Within DFT-PBEsol, ordered Sc<sub>0.25</sub>In<sub>0.5</sub>Ga<sub>0.25</sub>N (space group C2/m, #12) (remark: without LO-TO splitting) is found to have a highest-frequency Γ mode without LO–TO splitting of 596 cm⁻¹. Within DFT-r2SCAN, hexagonal MnCoGe (+3% axial strain along [11-20] at fixed cross-section) is found to have a magnetic moment of 1.46 μ_B/atom. When MnCoGe (hexagonal Ni2In-type, P63/mmc) is measured, the saturation moment per atom is 0.9267 μB (literature measurement). Within PET-MAD-S 1.6 (machine-learned potential), the niobium titanium silicide NbTiSi (space group I4/mmm, #139) (in the HfTiSi lattice) (remark: without LO-TO splitting) is found to have a highest-frequency Γ mode without LO–TO splitting of 357 cm⁻¹. Heusler MnFe<sub>2</sub>Si was studied in vdW-DF-cx, where its volume per atom equals 10.6 Å³ per atom. Measurements on it find a volume of 10.92 Å³/atom (diffraction). Rb<sub>2</sub>CsTeH (space group P4/mmm, #123) was studied in DFT-PBEsol, where its formation energy per atom equals -0.68 eV atom⁻¹. Within PBEsol+SOC, ordered ZnGe<sub>0.5</sub>Si<sub>0.5</sub>As<sub>2</sub> (space group I-4, #82) (remark: doubtful: it includes the strain energy of another functional's geometry) is found to have a formation energy per atom of -0.15 eV atom⁻¹. the hafnium vanadium tantalum carbide HfV<sub>2</sub>TaC<sub>4</sub> (space group Pmm2, #25) was studied in SOGGA, where its volume per atom equals 10.2 Å³ per atom. Within DFT-PBEsol, BaSrHf3Se8 (space group Cm) is found to have an elastic Debye temperature θ<sub>D</sub> of 168.2 K. Within EV93, BeZn<sub>3</sub>S<sub>2</sub>Te<sub>2</sub> (space group Amm2, #38) is found to have a theoretical bandgap energy of 1.67 eV. Li2NaInCl6 (space group R3) (on the lattice of Li2AgInCl6) was studied in DFT-r2SCAN, where its lowest zone-center optical phonon frequency (negative if imaginary) equals 91.33 cm⁻¹, its orientationally averaged electronic relative permittivity ε<sub>r</sub>,∞ equals 2.907, its long-wavelength refractive index n<sub>∞</sub> averaged over polarisation directions equals 1.705 and its birefringence (n<sub>e</sub> − n<sub>o</sub>) equals -0.007. Within optB88-vdW, LaPbSbO₆ (space group P312, #149) (cell parameters taken from LaSnSbO₆) is found to have a theoretical bandgap energy of 2.59 eV. zinc-blende beryllium sulfide (pressure: 4.5 GPa) was studied in DFT-PBEsol, where its orientationally averaged electronic relative permittivity ε<sub>r</sub>,∞ equals 5.465, its long-wavelength refractive index n<sub>∞</sub> averaged over polarisation directions equals 2.338 and its birefringence (n<sub>e</sub> − n<sub>o</sub>) equals 0.000. Within DFT-r2SCAN, ScAl<sub>4</sub>Sb<sub>2</sub>P<sub>3</sub> (space group P1, #1) is found to have a total (electronic + ionic) dielectric constant of 11.8. Within r2SCAN+D3(BJ)-ATM, ordered AlAs<sub>0.8</sub>Sb<sub>0.2</sub> (space group I-4m2, #119) (remark: doubtful) is found to have a harmonic average of the effective mass of holes over crystal directions of 0.282 mₑ. Within TASK, CaBeSbH (space group P3m1, #156) is found to have a theoretical bandgap energy of 2.07 eV. Within HISS, BiNbO4 (space group Cmc21) is found to have a volume per atom of 13.7 Å³ per atom. In the lab, BiNbO4 (P-1) shows a volume of 13.55 Å³/atom (diffraction). Within DFT-r2SCAN, indium monosulfide (InS) (space group Pnnm, #58) (-0.5% (001) biaxial strain) is found to have a total (electronic + ionic) dielectric constant of 13.7. Within SevenNet-0+D3(BJ) (machine-learned potential), Hg<sub>7</sub>Se<sub>6</sub>Te (space group R3m, #160) (pressure: 2 GPa) is found to have a volume per atom of 29.2 Å³ per atom. TaAu2Al (space group P63/mmc) was studied in DFT-HSE06, where its volume per atom equals 17.4 Å³ per atom. Within PBEsol0+SOC, aluminum niobate (AlNbO<sub>4</sub>) (space group I4<sub>1</sub>md, #109) is found to have a volume per atom of 10.1 Å³ per atom. Within HISS, Cd2SiO4 (space group I4/mmm) (on the lattice of Sr2SiO4) (remark: without LO-TO splitting) is found to have a highest-frequency Γ mode without LO–TO splitting of 623 cm⁻¹. Within BEEF-vdW, In<sub>5</sub>NAs<sub>3</sub>Sb (space group R3m, #160) (pressure: 0.5 GPa) is found to have an average DOS within approximately ±0.2 eV of the Fermi level of 0.104 states/eV per atom. the lanthanum zinc mercury silicide LaZn<sub>2</sub>HgSi (space group I4mm, #107) was studied in DFT-PBEsol, where its formation energy per atom equals -0.45 eV atom⁻¹. Within HSE06+BSE, the lithium silver chloride Li<sub>2</sub>AgCl<sub>3</sub> (space group Immm, #71) is found to have a binding energy of the lowest zero-momentum exciton of 1.653 eV, a photon energy of the first optically allowed exciton resonance of 3.922 eV and an index of refraction at 589 nm (excitons included) of 1.920. Within MS0, La<sub>2</sub>PTe (space group P4/mmm, #123) is found to have a theoretical bandgap energy of 0.00 eV. Within DFT-HSE06, AgCuTlInSe<sub>4</sub> (space group I-4, #82) is found to have a formation energy per atom of -0.43 eV atom⁻¹. Within PET-MAD-S 1.6+D3(BJ) (machine-learned potential), MgZnPb2Br8 (space group C2/m) is found to have a volume per atom of 30.4 Å³ per atom. the sodium tantalum nitride NaTaN<sub>2</sub> (space group I-42d, #122) was studied in DFT-PBEsol (remark: doubtful), where its lowest zone-center optical phonon frequency (negative if imaginary) equals 144.4 cm⁻¹. Within DFT-r2SCAN, intermetallic Mn<sub>2</sub>CoPt<sub>9</sub> (space group P-3m1, #164) (remark: not the ground state) is found to have an elastic modulus C<sub>13</sub> of 156.8 GPa, an elastic modulus C<sub>33</sub> of 372.0 GPa, an elastic modulus C<sub>44</sub> of 71.45 GPa, a largest on-site spin moment of 4.139 μ_B, a Voigt-Reuss-Hill Poisson ratio ν<sub>VRH</sub> of 0.334 and a v<sub>L</sub> (polycrystal) of 4.396 km s⁻¹. WPt<sub>2</sub>SSe<sub>5</sub> (space group P3m1, #156) was studied in r2SCAN+rVV10, where its formation energy per atom equals -0.37 eV atom⁻¹. Within DFT-PBEsol, Ba3La4Se9 (space group R3) is found to have a CBM effective mass of 1.05 mₑ. Within OFR2, intermetallic Ru<sub>5</sub>Pt (space group P-6m2, #187) is found to have an average DOS within approximately ±0.2 eV of the Fermi level of 0.918 states/eV per atom.